DFT results

Sn2SiGeSe6S2, freestanding sheet / HSE06@PBE / IP: 6.37 eV
orthorhombic Ga3As2Sb(010) slab in Imm2, #44, 6.2 Å film / PBEsol+D3(BJ) / WF: 4.57 eV
orthorhombic Zn4SeTe3 in Amm2, #38, Ga incorporated on the Zn sublattice (Ga(Zn)) (next to 1 Se and 3 Te), 12.5% Ga / DFT-PBEsol / unit-cell edge length a: 4.239 Å / b: 8.530 Å / c: 12.01 Å / ⟨d_NN⟩ (dopant site, 4-fold coordination): 2.672 Å / change in cell volume per atom: 2.244 %
rhombohedral magnesium zinc oxide (MgZnO2) in R-3m, #166 / DFT (LDA) / calculated min. direct gap: 2.947 eV [expt.: MgZnO2 (alloy, P63mc): band gap = 4.5 eV (film)]
Al (aluminum), (0001) thin film, about 12 Å thick / DFT-PBEsol (remark: doubtful) / DOS near E_F (about ±0.2 eV): 0.437 states/eV per atom
cubic Nb (niobium metal) in Im-3m, #229, (110) slab, 11.5 Å film / SCAN / DOS near E_F (about ±0.2 eV): 1.278 states/eV per atom
4H-tin(IV) sulfide in P63mc, #186, freestanding sheet, 1 layer / r²SCAN+D3(BJ) / E_vac − E_CBM: 5.18 eV [expt.: SnS2 (P-3m1): electron affinity = 4.2 eV]
orthorhombic Sn3Ge3N8 in Imm2, #44, Sb incorporated on the Ge sublattice (Sb(Ge)) (4-fold site), 1 in 6 / DFT-r2SCAN (remark: doubtful: it includes the strain energy of another functional's geometry) / ΔE_sub: 1.48 eV
rhombohedral SnBiSbTe4 in R3m, #160, freestanding sheet, 2 layers / revTPSS (remark: doubtful) / E_vac − E_CBM: 4.45 eV
rhombohedral Zr2PdNiSn2 intermetallic in R3m, #160, neutral Pd-on-Zr antisite defect (Pd(Zr)) (10-fold site), 24-atom cell / DFT-PBE / calculated largest E_g near the Fermi energy: 0.377 eV / calculated gap between the highest occupied and lowest unoccupied levels: 0.000 eV
TiHfCN in R3m, neutral C vacancy, 28-atom cell / AM05 / DOS near E_F (about ±0.4 eV): 0.311 states/eV per atom
orthorhombic zinc monoantimonide(010) slab in Pbca, #61, 3.9 Å film / DFT-PBE / E_vac − E_CBM: 3.65 eV
Sc2InAlN4 in C2/m / DFT-PBE / hole effective mass m_h* harmonically averaged over directions: 0.662 m_0 / Hill-averaged shear modulus G_H: 117.2 GPa / modulus of elasticity (Hill average): 292.4 GPa / Poisson's ratio (Voigt–Reuss–Hill average): 0.247 / polycrystalline longitudinal sound velocity: 8.083 km/s
marcasite-type ruthenium diantimonide, neutral Ru-on-Sb antisite defect (Ru(Sb)), 24-atom cell, Sb-rich / DFT-PBEsol / formation energy: 4.37 eV
trigonal gallium aluminum nitride (GaAlN2) in P3m1, #156, (11-20) slab, 6.3 Å film / RPBE (remark: doubtful: it includes the strain energy of another functional's geometry) / E_surf: 1.84 J/m^2
rhombohedral NaLi6Sc intermetallic in R-3m, #166 / DFT-PBEsol / DOS near E_F (about ±0.4 eV): 0.830 states/eV per atom